SCAN run on SiSn (P-6m2) finished: computed band gap = 0.3 eV
PBEsol run on 3C-AlN, -1.5% biaxial strain in the (001) plane finished: volume per atom = 10 Å³/atom; vs measured: unstrained AlN (P63mc): volume 10.43 Å³/atom (diffraction)